DFT results

When orthorhombic Cu3 Mo1 N4 (space group Pmn2$_{1}$) is calculated with DFT (PBEsol), the electronic density of states near the Fermi level (within about 0.4 eV) is 0.670 states/eV per atom, the Hill shear modulus is 53.25 GPa, the polycrystalline Young's modulus (Hill) is 143.4 GPa, the VRH Poisson's ratio is 0.347, the v$_{L}$ (polycrystal) is 5.900 km/s and the v$_{t}$ (polycrystal) is 2.856 km/s.

We ran r2SCAN meta-GGA on tetragonal Al2 Cu1 Sc1 (space group P4/mmm) and found that its E$_{f}$ is -0.4 eV per atom.

We ran DFT (PBEsol) on trigonal silver thioaluminate (AgAlS$_{2}$) (space group P3m1) (remark: without LO-TO splitting) and found that its highest Γ-point phonon frequency is 445 cm-1.

We ran r2SCAN meta-GGA on CuBiOTe (space group P4/nmm) and found that its lowest zone-centre optic mode frequency (negative when imaginary) is 31.13 cm-1.

When rhombohedral Hf3 S2 Se1 Te3 (space group R3) (biaxial ε$_{∥}$ = -1%, (0001) plane) is calculated with HSE06+D3(BJ), the calculated electronic band gap is 0.0 eV.

When Pd7Zn (space group Fm-3m) (on the lattice of Au7Zn) is calculated with HSE06 hybrid DFT, the electronic density of states near the Fermi level (within about 0.2 eV) is 1.262 states/eV per atom.

When tetragonal Al2 As1 B1 P2 (space group I$\bar{4}$m2) (ε = +2% along [100], all other strain components zero) is calculated with M08-SO, the calculated electronic band gap is 3.6 eV.

We ran SCAN+rVV10 on rhombohedral Ga1 In1 S6 Sb2 (space group R3) and found that its average volume per atom is 23 Å^3/atom.

When Cu2FeSiSe4 (space group Fmm2) is calculated with DFT (PBEsol), the largest local magnetic moment (spin contribution) is 3.027 Bohr magnetons.

When tetragonal As2 Hf1 Pt1 Sr1 (space group I$\bar{4}$m2) is calculated with vdW-DF-cx, the calculated electronic band gap is 0.0 eV.

We ran rVV10 on rhombohedral F6 Ge4 S1 (space group R3) and found that its C13 is 17.22 GPa, its C33 is 23.33 GPa, its C44 is 11.24 GPa and its VRH Poisson's ratio is 0.328.

When tetragonal Al2 Co3 Si1 (space group P4/mmm) is calculated with r2SCAN+SOC, the net magnetic moment μ is 0.2 μB per atom.

When orthorhombic Al1 Nb1 O6 Sn2 (space group Pmm2) is calculated with r2SCAN+rVV10, the calculated minimum vertical band gap is 1.371 eV.

We ran r2SCAN meta-GGA on δ-WN (space group P-6m2) and found that its compression modulus is 400 GPa. In the lab, WN (P-6m2) shows a bulk modulus of 342 GPa (powder, hydrostatic volume compression).

When InGa5NPAs4 (space group Pmm2) is calculated with SG4, the calculated electronic band gap is 0.0 eV.

We ran rev-vdW-DF2 on AlB2-type manganese diboride (space group P6/mmm) and found that its electronic density of states near the Fermi level (within about 0.4 eV) is 0.281 states/eV per atom and its largest local magnetic moment (spin contribution) is 2.331 Bohr magnetons. In the lab, MnB2 (P6/mmm) shows an ordered moment of 2.6 μB (for Mn, 77 K).

We ran DFT (PBEsol) on trigonal tristrontium dinitride (Sr$_{3}$N$_{2}$) (space group P$\bar{3}$m1) and found that its lowest zone-centre optic mode frequency (negative when imaginary) is 61.00 cm-1.

When tetragonal Nb1 Rb1 Se4 Tl2 (space group I$\bar{4}$2m) is calculated with DFT (PBEsol), the compression modulus is 20 GPa.

When rhombohedral Au1 Cl6 In1 Li2 (space group R3) is calculated with HSE06 hybrid DFT, the calculated electronic band gap is 3.4 eV.

When orthorhombic As1 Cu1 La2 S5 (space group Ima2) (with the lattice vectors of La$_{2}$CuSbS$_{5}$) is calculated with HSE06 hybrid DFT, the mean distance to the closest neighbouring atom is 2.405 Å and the avg. NN distance at the As site (4 neighbors) is 2.484 Å.

We ran rev-vdW-DF2 on tetragonal Si1 Ti1 Zr1 (space group I4/mmm) and found that its electronic density of states near the Fermi level (within about 0.2 eV) is 0.906 states/eV per atom.

When rocksalt barium monotelluride (space group Fm$\bar{3}$m) (biaxial ε$_{∥}$ = -1.5%, (110) plane) is calculated with DFT (PBEsol), the calculated electronic band gap is 1.3 eV.

We ran r2SCAN meta-GGA on monoclinic Au2 F8 Li1 Na1 (space group C2/m) (biaxial ε$_{∥}$ = +1.2%, (001) plane) and found that its strain energy E$_{s}$ is 0.940 meV atom⁻¹ and its average in-plane stress (tensile positive) is 0.848 GPa.

We ran DFT (PBEsol) on Li2Na2HfTe4 (space group C222) and found that its average volume per atom is 52 Å^3/atom.